Computed values

rhombohedral calcium hexafluorosilicate [R-3] was studied in r2SCAN meta-GGA, where its formation energy from the elements equals -3.77 eV atom⁻¹. In the lab, CaSiF6 (tetragonal) shows a formation enthalpy of -2824 kJ/mol (298.15 K). monoclinic Ra2ThC6 [C2/c] was studied in the learned potential PET-MAD, at its own relaxed structure and not DFT's, where its V_0 (MLIP-relaxed structure) equals 20.99 Å^3/atom and its MLIP formation energy (MLIP-relaxed structures) equals -0.026 eV atom⁻¹. A (010)-oriented surface of monoclinic Cs2PbO2 [P2_1/c] was studied in r2SCAN+rVV10, where its E_vac − E_VBM equals 3.36 eV. ZnTe containing 10^16.75 As atoms/cm³, grown at 750 °C and anion richness 0.35 (0 = anion-poor, 1 = anion-rich) was studied in HSE (33% exact exchange) defect energies in mass action, where its log₁₀(p/cm⁻³) equals 16.73 and its dopant supersaturation equals -0.948 eV. phenacite-type lithium molybdate was studied in r2SCAN meta-GGA, where its volumetric mass density equals 3.07 g cm⁻³, its decomposition energy (negative if stable) equals -61 meV atom⁻¹ and its cohesive energy of the solid equals 5.20 eV atom⁻¹. In the lab, it shows a density of 3.03 g/cm³ (single crystal). Within r2SCAN meta-GGA, orthorhombic Cs2ZnH4 [Pnma] is found to have a net magnetic moment μ of 0.00 μB/atom. Within r2SCAN solubility by mass action in a pair-diffusion simulation, 60 nm of Si with 4×10²⁰ cm⁻³ P on 5×10¹⁸ cm⁻³ B, after 0.001 s at 1250 °C with 0.8 times the interstitials is found to have an activated dopant concentration at the surface of 30.5 10¹⁹ cm⁻³. Within Quantum ESPRESSO (PBE, equivalent core), the S-bridged dimer H2N–Si–S–Si(O)–OCH3 (strain ε = −1%) is found to have a shift of the oxygen 1s core level of 0.47 eV, a Si 2p binding energy shift of the left atom of 1.16 eV and a right-atom Si 2p core level shift of 2.03 eV. Within r2SCAN+rVV10, cubic IrSn2 [Fm-3m] is found to have a net magnetic moment μ of 0.00 μB/atom. Within r2SCAN meta-GGA, tetragonal Ir5Ga4Sn [I4mm] is found to have a theoretical band gap E_g of 0.00 eV. Within r2SCAN+rVV10, LaThAu [Pnma] is found to have a volume per atom of 29.2 Å^3/atom. hexagonal Y3Zr7Si6 [P-62m] was studied in r2SCAN meta-GGA, where its formation energy from the elements equals -0.80 eV atom⁻¹. Within rev-vdW-DF2, rhombohedral lithium chlorate [R-3] is found to have a theoretical band gap E_g of 4.79 eV. A neutral O vacancy (VO) in tetragonal Sr2CuO4 [I4/mmm] was studied in r2SCAN meta-GGA, where its ΔM_tot per vacancy equals 0.97 μ_B. Within r2SCAN+D4, orthorhombic germanium monosulfide [Cmc2_1] is found to have a theoretical direct band gap of 1.17 eV. Experiment gives GeS (Pnma) a smallest direct gap of 1.59 eV (single crystal, 295 K, photoreflectance). Within DFT (PBE), a (100)-oriented surface of cubic lithium peroxide [Fm-3m] is found to have an E_vac − E_F of 6.00 eV. Within r2SCAN+rVV10, tetragonal Sc2O2Se [I4/mmm] is found to have a net magnetic moment μ of 0.00 μB/atom. monoclinic KBi2CuS4 [P2/m] was studied in DFT (PBEsol), where its volume per atom equals 24.1 Å^3/atom. Experimentally, KBi2CuS4 (Cmc21) has a volume of 24.71 Å³/atom (diffraction). orthorhombic Cu3CdGaS4 [Fmm2] was studied in r2SCAN meta-GGA, where its volumetric mass density equals 4.96 g cm⁻³ and its cohesive energy of the solid equals 3.52 eV atom⁻¹. A (311)-oriented surface of cubic BaSrPt4 [F-43m] was studied in DFT (PBE), where its surface energy per unit area equals 0.93 J m-2. Within HSE06 hybrid DFT, orthorhombic BaIn3I5 [Cmcm] is found to have a theoretical direct band gap of 2.36 eV. triclinic Cu5In2Al3O10 [P-1] (gap: HSE06, wavelength: 589, thickness: 500) was studied in r2SCAN with independent particles and HSE06's gap, at 589 nm, where its refractive index at 589 nm (for photon energies below the direct gap) equals 2.21 and its Δn at 589 nm (for hν < direct E_g) equals 0.294. Within r2SCAN meta-GGA, L21 Ni2HfGa is found to have a volumetric mass density of 11.11 g cm⁻³, a cohesive energy of the solid of 5.18 eV atom⁻¹ and a density of states at the Fermi level of 0.68 per eV per atom. A (111)-oriented surface of orthorhombic TbIr2B2 [Fddd] was studied in RPBE, where its N adsorption energy (RPBE) equals -1.13 eV, its O adsorption energy (RPBE) equals -1.54 eV and its difference in energy of adsorption (N minus O) at the GGA-RPBE level equals 0.41 eV.